How well do first-principles methods describe zinc blende ZnS (F-43m)?

Bulk modulus. Calculations give 77.96 GPa with PET-MAD-S 1.6+D3(BJ) (machine-learned potential), 85.6 GPa with DFT (LDA) and 84.46 GPa with PBEsol+D3(BJ). Experiment gives 77.1 GPa (sphalerite, 298 K, adiabatic) and 77.6 GPa (zincblende).

C44. Calculations give 48.57 GPa with PET-MAD-S 1.6+D3(BJ) (machine-learned potential), 48.82 GPa with PBEsol+D3(BJ) and 51.42 GPa with DFT (LDA). Experiment gives 46.3 GPa (zinc blende).

Density. Calculations give 4.335 g/cm³ with DFT (LDA). Measurements give 4080 kg/m³, or 4.08 g/cm³ (polycrystal, standard CVD), 4.09 g/cm³ (α, cubic, 293 K), 4.1 g/cm³ (β (cubic), theoretical density) and 4.079 g/cm³ (cubic, single crystal, 302 K).

Volume. Calculations give 19.22 Å³/atom with PET-OMAD-S (machine-learned potential), 18.72 Å³/atom with PBEsol+D3(BJ), 19.38 Å³/atom with DFT-PBEsol, 19.75 Å³/atom with Stillinger-Weber (force field), 19.27 Å³/atom with PET-MAD-S 1.6+D3(BJ) (machine-learned potential), 19.46 Å³/atom with PET-OMat-S+D3(BJ) (machine-learned potential) and 18.66 Å³/atom with DFT (LDA). In the lab it is 20.51 Å³/atom (diffraction) and 19.09 Å³/atom (diffraction).

C11. Calculations give 105.4 GPa with PET-MAD-S 1.6+D3(BJ) (machine-learned potential), 111.8 GPa with PBEsol+D3(BJ) and 115.6 GPa with DFT (LDA). Experiment gives 104.6 GPa (zincblende, 300 K), 104 GPa (cubic, single crystal), 98.1 GPa (zinc blende) and 104.62 GPa (β, single crystal).

Highest zone-center phonon (calculated without LO-TO splitting). Calculations give 292.4 cm⁻¹ with DFT (LDA). Experiment gives 278 cm⁻¹ (at 16 K, by Raman scattering), 277.5 cm⁻¹ (16 K, Raman scattering) and 277 cm⁻¹ (Raman scattering at room temperature).

Electronic dielectric constant. Calculations give 6.122 with DFT (LDA) and 6.079 with DFT-PBEsol. In the lab it is 5.1 (zinc blende).

C12. Calculations give 64.25 GPa with PET-MAD-S 1.6+D3(BJ) (machine-learned potential), 70.58 GPa with DFT (LDA) and 70.76 GPa with PBEsol+D3(BJ). Experiment gives 65 GPa (cubic, single crystal), 64.6 GPa (sphalerite, single crystal, 298 K), 65.3 GPa (single crystal, 300 K) and 67 GPa (cubic).

Band gap. Calculations give 4.29 eV with PBE0@PBE, 2.33 eV with PBE+D3(BJ)+SOC, 2.36 eV with DFT-PBE, 2.19 eV with PBEsol+D3(BJ), 3.92 eV with GLLB-SC, 2.87 eV with DFT-r2SCAN, 3.48 eV with GW (G₀W₀@PBE), 3.56 eV with HSE06@PBE, 2.71 eV with MS2, 2.18 eV with WC, 2.21 eV with DFT-PBEsol and 2.13 eV with DFT (LDA). Measurements give 3.6 eV (sphalerite), 3.8 eV (zincblende, direct) and 3.54 eV (β, 300 K).

Static dielectric constant. Calculations give 8.75 with DFT (LDA). Measurements give 8.3 (sphalerite, at 10^12 Hz), 8.9 (300 K, oscillator fit to infrared reflectivity), 8.1 (zincblende) and 8 (cubic, 298 K).